Computed values

We ran r2SCAN and r2SCAN+rVV10 on PdPS (Pbcn) and found that its electronic contribution to the dielectric constant is 12.1, its ε<sub>ionic</sub> is 1.31, its refr. index is 3.48, its Δn is 0.973, its below-gap reflectance is 0.307 and its optical polarizability is 10.2 Å³ per formula unit.
When SrLaAgTeSe2 (Cmcm) is calculated with hybrid DFT (HSE06), the electronic contribution to the dielectric constant is 6.30, the refr. index is 2.51, the Δn is 0.157, the below-gap reflectance is 0.185 and the optical polarizability is 27.3 Å³ per formula unit.
We ran hybrid DFT (HSE06) on monoclinic HfO2 (P21/c) and found that its electronic contribution to the dielectric constant is 4.27, its refr. index is 2.07, its Δn is 0.075, its below-gap reflectance is 0.121 and its optical polarizability is 4.31 Å³ per formula unit. In the lab, HfO2 (monoclinic, P21/c) shows a refractive index of 2.01 (film, at 550 nm, spectroscopic ellipsometry). In the lab, HfO2 (phase not stated) shows an electronic permittivity of 4 (refractive index squared).
We ran r2SCAN+U and HSE06 on Sr4VMoO8 (C2/m) and found that its electronic contribution to the dielectric constant is 5.22, its ε<sub>ionic</sub> is 14.8, its refr. index is 2.28, its Δn is 0.473, its below-gap reflectance is 0.153 and its optical polarizability is 26.9 Å³ per formula unit.
We ran hybrid DFT (HSE06) on FeDyO<sub>3</sub> (Pnma) and found that its electronic contribution to the dielectric constant is 4.98, its refr. index is 2.23, its Δn is 0.052, its below-gap reflectance is 0.145 and its optical polarizability is 7.66 Å³ per formula unit. As measured, it has a size of the birefringence of 0.034 (orthorhombic perovskite, at 633 nm).
We ran DFT (r2SCAN) on Ti<sub>2</sub>CaSrN<sub>4</sub> (P4mm) and found that its electronic contribution to the dielectric constant is 7.36, its ε<sub>ionic</sub> is 21.8, its refr. index is 2.71, its Δn is 0.153, its below-gap reflectance is 0.213 and its optical polarizability is 18.1 Å³ per formula unit.
We ran hybrid DFT (HSE06) on Co<sub>3</sub>Cr<sub>4</sub>P<sub>6</sub>O<sub>24</sub> (P-1) and found that its electronic contribution to the dielectric constant is 3.35, its refr. index is 1.83, its Δn is 0.045, its below-gap reflectance is 0.086 and its optical polarizability is 42.0 Å³ per formula unit.
We ran r2SCAN and HSE06 on Mn<sub>2</sub>Sr<sub>2</sub>O<sub>4</sub>Se (Pnma) and found that its electronic contribution to the dielectric constant is 4.39, its ε<sub>ionic</sub> is 8.02, its refr. index is 2.09, its Δn is 0.211, its below-gap reflectance is 0.125 and its optical polarizability is 19.4 Å³ per formula unit.